DFT results

| Compound | Space group | lab value | Method | Result |
|---|---|---|---|---|
| KSrBe2B2O6F | P63/m | - | r²SCAN | number of electrons in occupied 3p states per K atom 6.0; occupied K 3p band centre relative to the VBM -11.20 eV; number of electrons in occupied 2p states per B atom 1.1; occupied B 2p band centre relative to the VBM -3.99 eV; number of electrons in occupied 2p states per O atom 5.0; occupied O 2p band centre relative to the VBM -2.32 eV |
| Sc10Ge3As3 | P-62m | - | r²SCAN | ΔHf -1.08 eV atom⁻¹ |
| KBr2Cl | Cm | - | r²SCAN+rVV10 | splitting of the top two valence bands 0.05 eV |
| Nb3O7F | Pnma | - | r²SCAN shifted to the HSE06 gap | n (E ∥ a, λ = 589 nm) 2.15; n (E ∥ b, λ = 589 nm) 2.20; index of refraction for c-polarized light (589 nm) 2.23 |
| NpNa2GeO6 | P42/m | - | r²SCAN | incompressibility 67 GPa |
| ZnAu6Zr2 | C2/m | - | r²SCAN | number of electrons in occupied 4d states per Zr atom 3.2; DOS-weighted average of E − EF over occupied Zr 4d states -2.89 eV; number of electrons in occupied 5d states per Au atom 9.6; DOS-weighted average of E − EF over occupied Au 5d states -5.01 eV; number of electrons in occupied 3d states per Zn atom 10; DOS-weighted average of E − EF over occupied Zn 3d states -7.53 eV |
| B-type Ho2O3 | - | Ho2O3 (Ia-3): shear modulus 65.5 GPa (extrapolated to zero porosity, at room temperature, by sonic resonance, on a polycrystal), Young's modulus 175 GPa, Poisson's ratio 0.29 (ceramic, 298 K, extrapolated to zero porosity), bulk modulus 134 GPa (293 K); Ho2O3 (cubic, Ia-3): density 8.41 g/cm³ (theoretical density) | r²SCAN | modulus of rigidity 73.8 GPa; tensile modulus 193 GPa; transverse contraction ratio 0.31; D_calc 9.36 g/cc; bulk modulus 162 GPa; universal elastic anisotropy index 0.84 |
| PdPt3Ge2 | Pmc21 | - | r²SCAN | worst-axis ρ0λ 46.6 ×10⁻¹⁶ Ω m² |